- Mg4 S1 Te3 (#8): PBEsol+D3(BJ) volume per atom 29.2 Å³ per atom
- L12 HfPt3 (#221): PBEsol volume per atom 15.8 Å³ per atom; vs lab value: HfPt3 (P63/mmc): volume 15.83 Å³/atom (diffraction)
- Hf1 S3 Se7 Zr4 (#156), +1% uniaxial deformation along [11-20]: r2SCAN+D3(BJ) volume per atom 24.8 Å³ per atom
- Au2 In3 Sn1 (#115): r2SCAN volume per atom 24.0 Å³ per atom
- TiAl2 (Cmmm): MS-B86bl volume per atom 16.0 Å³ per atom; vs lab value: volume 16.09 Å³/atom (diffraction)
- Ge1 Ti1 Zr1 (#139): PET-OMat-S (machine-learned potential) volume per atom 18.2 Å³ per atom
- N4 Nb2 Ta1 V1 (#25): HSE06 volume per atom 10.1 Å³ per atom
- AlPS4 (I-4), +1% biaxial strain in the (001) plane: rSCAN volume per atom 22.8 Å³ per atom; vs lab value: unstrained AlPS4 (P222): volume 23.99 Å³/atom (diffraction)
- Ba1 Ni1 O3 (#186), -3% uniaxial deformation along [11-20]: r2SCAN (remark: doubtful) volume per atom 13.0 Å³ per atom; vs lab value: unstrained Ba1 Ni1 O3 (P63mc): volume 13.20 Å³/atom (diffraction)
- Sn9Si (R3m), +1% biaxial strain in the (0001) plane: PET-MAD-S 1.6 (machine-learned potential) volume per atom 34.4 Å³ per atom
- Ge2 N2 O1 (#36): r2SCAN volume per atom 13.8 Å³ per atom; vs lab value: volume 13.68 Å³/atom (diffraction)
- C3 Ca3 Se1 (#65): PET-MAD-S 1.6+D3(BJ) (machine-learned potential) volume per atom 20.7 Å³ per atom
- rutile VO2 (P42/mnm), at 4.5 GPa: MACE-MPA-0 (machine-learned potential) volume per atom 10.1 Å³ per atom; vs lab value: VO2 (P42/mnm) at ambient pressure: volume 9.77 Å³/atom (diffraction)
- As1 Ni1 Se1 (#31): LDA volume per atom 16.2 Å³ per atom; vs lab value: As1 Ni1 Se1 (P213): volume 16.66 Å³/atom (diffraction)
- 2H-AgGaO2 (P63/mmc): PET-OMAD-S+D3(BJ) (machine-learned potential) volume per atom 11.7 Å³ per atom; vs lab value: AgGaO2 (Pna21): volume 13.59 Å³/atom (293 K, diffraction)
- Au1 S1 Te1 Y1 (#166): r2SCAN+D3(BJ) volume per atom 26.4 Å³ per atom